NaRuF6 (R-3): calculated and measured properties

Lattice constant c
- calculated, r²SCAN: 14.74 Å
- measured: 14.77 Å (powder XRD)